Simulation summary

With derived from a search for surface states (r2SCAN), we obtain for ordered CdTe0.2S0.8 in No. 82 (remark: may differ on a face or cut of like energy) a share of the crystal's semilocal gap that the face keeps of 99 %.
With band alignment in G0W0 (on r2SCAN's bands), we obtain for the (10-11) surface of BaMg2P2 in P-3m1 an ionisation energy by G0W0 of 4.47 eV and an electron affinity by G0W0 at the most stable face of 2.32 eV.
With hybrid DFT (HSE06), we obtain for O6SrTeZr in No. 149 a calculated least direct gap of 4.62 eV.
With DFT (LDA), we obtain for Ti3N in R-3c a formation energy of -1.16 eV per atom.
Calculations on ordered ZnSiSb0.5As1.5 in No. 5 with r2SCAN+rVV10 yield a volume of 22.6 Å³ per atom.
With DFT (r2SCAN), we obtain for Cl_i in Ba2O5Sc2 in No. 55 a change of the cell's net moment with one Cl atom added of 0.98 μB.
With DFT (r2SCAN), we obtain for a (110)-oriented surface of Al4FeMn3 in No. 123 a work function of 4.52 eV.
Calculations on O7Pb3Ti2 in No. 139 with r2SCAN+rVV10 yield a magnetic moment of 0.00 μB per atom.
With DD-RSH-CAM with spin-orbit coupling, we obtain for AsBiIn2S6 in No. 4 a calculated band gap of 1.49 eV.
Calculations on AgAlBe2Te4 in No. 82 (face: (1 0 2)) with a search for surface states (r2SCAN+rVV10) yield a calculated part of the gap that surface states fill of 0.41 eV, a calculated reach of filled surface states into the gap of 0.00 eV and a calculated reach of empty surface states into the gap of 0.41 eV.
Calculations on Fe4Ge2Lu in No. 58 with DFT (r2SCAN) yield a magnetic moment of 1.37 μB per atom.
Calculations on CuNbO3 in No. 12 with hybrid DFT (HSE06) yield a calculated band gap of 2.21 eV. Experiment gives it a band gap of 1.89 eV (powder, diffuse reflectance).
Calculations on the (10-1) surface of Be8Cd8Sn16SbP31 in P1 with DFT (r2SCAN) yield a surface energy of 0.80 J/m².
Calculations on Ga5As3Te3 in Pc with r2SCAN+rVV10 yield a density of 5.54 g/cm³, an energy above competing phases of 13 meV/atom and a cohesive energy of 3.30 eV/atom.
Calculations on vanadium at the scandium position in ordered Sc0.125Ga0.875N in No. 8 with the study of a defect in HSE06 (with r2SCAN's lattice and size correction) yield a defect's donor level by HSE06, below the conduction-band bottom of 1.33 eV and a defect's deepest level by HSE06, from the nearer band edge of 1.33 eV.
With DFT (r2SCAN), we obtain for F5Na2Ti in No. 14 (remark: the magnetic order is undecided) a magnetic moment of 0.12 μB per atom.
With DFT (r2SCAN), we obtain for Ni3Rh2 in No. 71 a mean energy of a set of vacancies of 1.61 eV.
Calculations on Al2Ga2Mn3 in No. 139 with DFT (r2SCAN) yield a density of 5.95 g/cm³, an energy above competing phases of 65 meV/atom, a cohesive energy of 3.42 eV/atom and a states at Fermi level of 0.34 per eV per atom.
Calculations on LiSrN in Pnma with hybrid DFT (HSE06) yield a calculated least direct gap of 1.66 eV and a calculated band gap with spin-orbit coupling of 1.63 eV.
Calculations on Cu32Cd15PtO64 in C2 with r2SCAN+U yield a calculated band gap of 0.26 eV.
Calculations on AlSiTe3 in No. 162 with r2SCAN+rVV10 yield a barrier to sliding of 1.58 meV/Å² and a barrier to sliding, at the harder gap if there are two of 1.58 meV/Å².
With DFT (r2SCAN), we obtain for a (100)-oriented surface of GaMg6NaO8 in No. 123 a surface energy of 0.83 J/m².
Calculations on Al2LiRh in No. 225 with r2SCAN+rVV10 yield a shear modulus of 67 GPa and a Young's modulus of 172 GPa.
Calculations on As8Ni3Zr4 in No. 115 with DFT (r2SCAN) yield a magnetic moment of 0.00 μB per atom.
Calculations on GeSnTb in No. 63 with r2SCAN+rVV10 yield a volume of 23.5 Å³ per atom.
With DFT (r2SCAN), we obtain for BaCuF4 in I4/mcm a formation energy of -3.02 eV per atom.
Calculations on a (001)-oriented surface of CaO9V4 in No. 85 with r2SCAN+U yield an adsorption energy of H2O on a metal or metalloid ion of -0.87 eV, an adsorption energy of NH3 on a metal or metalloid ion of -0.92 eV and an adsorption energy of H2O on a metal or metalloid ion less that of NH3 of 0.05 eV.
With DFT (r2SCAN), we obtain for FeGd3O6 in No. 36 a density of 7.46 g/cm³, an energy above competing phases of 0 meV/atom and a cohesive energy of 6.62 eV/atom.
With DFT (r2SCAN), we obtain for the (0001) surface of Li3AgZn in R3m a surface energy of 0.62 J/m².
Calculations on ordered CdSe0.8S0.2 in No. 156 with DFT (r2SCAN) yield a density of 5.37 g/cm³, an energy above competing phases of 5 meV/atom and a cohesive energy of 2.61 eV/atom.
With DFT (r2SCAN), we obtain for Be2CaN2 in No. 140 a volume of 10.5 Å³ per atom. As measured, it has a volume of 10.64 Å³/atom (diffraction).
With DFT (r2SCAN), we obtain for Va_C^{0} in C2GaV4 in No. 63 (C-rich limit) a formation energy of 2.15 eV.